| crystal | space group | case | functional | remark | result | measured |
|---|---|---|---|---|---|---|
| ordered Hg₀.₅Zn₀.₅S | P6₃mc | +2.4% strain applied along the [112̄0] axis | r2SCAN | - | wavenumber of the lowest-lying optical phonon at the Brillouin zone centre (negative if imaginary) 23.47 cm-1 | - |
| ClK | - | - | GW (G0W0 from PBE) | - | calculated minimum vertical band gap 7.899 eV | band gap = 8.5 eV |
| AlGa₃In₂N₆ | Cm | +1.5% (001) biaxial strain | PBEsol | - | volume 12.7 Å³ per atom | - |
| Bi₂Se₃ | - | 2D slab | PBEsol | - | calculated band-gap energy 0.83 eV | - |
| O₃SrTi | P4mm | - | PBEsol | - | volume 11.8 Å³ per atom | O3SrTi (Pm-3m): volume = 11.91 Å³/atom (diffraction) |
| Ta4TiS10 | - | sheet | PBE | - | mean nearest-neighbour distance 2.461 Å; thickness t measured between outermost atomic centres 3.166 Å; cell parameter a 3.342 Å; lattice parameter b 28.92 Å; ⟨d⟩ from the Ti site to its 6 NNs 2.457 Å | - |
| CaCuOS | Cmcm | - | MACE-MPA-0 (machine-learned potential) | doubtful: it relaxed to a cell whose proportions differ from the given one's by over 8%; without LO-TO splitting | highest phonon wavenumber at q = 0 (without LO–TO splitting) 511 cm-1 | - |
| Si₆TiWZr | P2 | +0.75% (001) biaxial strain | r2SCAN | - | longest W bond length in the first coordination shell 2.809 Å; out-of-plane strain normal to (001) -0.303 % | - |
| B₂CGeZn | Pmn2₁ | - | PET-OMat-S (machine-learned potential) | - | ΔEf 0.43 eV/atom | - |
| Pb2SSe | R-3m | - | SevenNet-0 (machine-learned potential) | - | elastic stiffness c44 33.20 GPa; VRH Poisson's ratio 0.301; polycrystalline longitudinal sound velocity 3.095 km/s; speed of sound (shear waves, polycrystal) 1.651 km/s; Debye temperature from elastic constants 179.6 K | - |
| Ga₂InSb₃ | P6₃mc | - | PBE | - | mass density 5.329 g/cm³; mean nearest-neighbour distance 2.726 Å; cell parameter a 4.482 Å; lattice parameter c 22.19 Å; ⟨d⟩ from the Sb site to its 4 NNs 2.756 Å | - |
| GaAl3O6 | R3 | +3% shear strain between [11-20] and [1-100] | HSE06@PBE | doubtful: the step to a band edge, which was taken from another method's bands, may not hold here | calculated band-gap energy 6.61 eV | GaAl3O6 (alloy, R-3c): band gap = 7.88 eV (film, XPS energy-loss onset) |
| BaLaNi2O6 | P4/mmm | - | PBE | - | ΔEf -1.82 eV/atom | - |
| F₇KNi₂Rb₂ | I4/mmm | - | PBE+U | - | volume 15.5 Å³ per atom | - |
| HfO₄W | Pmmm | - | PET-OMAD-S (machine-learned potential) | - | B0 244 GPa | - |
| Ba₈Bi₄H₂O | I4/mmm | - | r2SCAN | - | volume 35.5 Å³ per atom | - |
| PdPtGeSi | Pmn21 | on the lattice of PdNiGeSi | r2SCAN | - | average DOS within approximately ±0.2 eV of the Fermi level 0.223 states/eV per atom | - |
| Ba2ScTaO6 | Amm2 | - | PBEsol | - | calculated band-gap energy 1.53 eV | Ba2ScTaO6 (Fm-3m): band gap = 4.66 eV (powder, diffuse reflectance) |
| AlAsIn₂N₂ | P3m1 | - | PBE+D4 | - | ΔEf -0.14 eV/atom | - |
| Mo₃S₄Se₂ | - | 2D slab | LDA | doubtful | electron affinity χ 4.43 eV | - |
| AlF₄Tl | P4/mmm | - | RPBE | - | volume 15.6 Å³ per atom | volume = 14.36 Å³/atom (diffraction) |
| Ca2FeO3Cl | - | sheet | PBEsol | - | average DOS within approximately ±0.2 eV of the Fermi level 0.332 states/eV per atom; spin polarization around the Fermi energy -71.72 %; maximum local spin moment 3.193 μB | - |
| Co₃Ni₄PtSi₄ | Pm | - | SevenNet-0 (machine-learned potential) | - | Hill shear modulus 42.45 GPa; Young's modulus E in the Hill approximation 118.5 GPa | - |
| ordered Ge₀.₂₅Si₀.₇₅ | Cm | +1% strain applied along the [001] axis | GFN1-xTB (tight binding) | - | elastic strain energy 0.667 meV atom⁻¹; uniaxial stress σ (positive in tension) 0.883 GPa | - |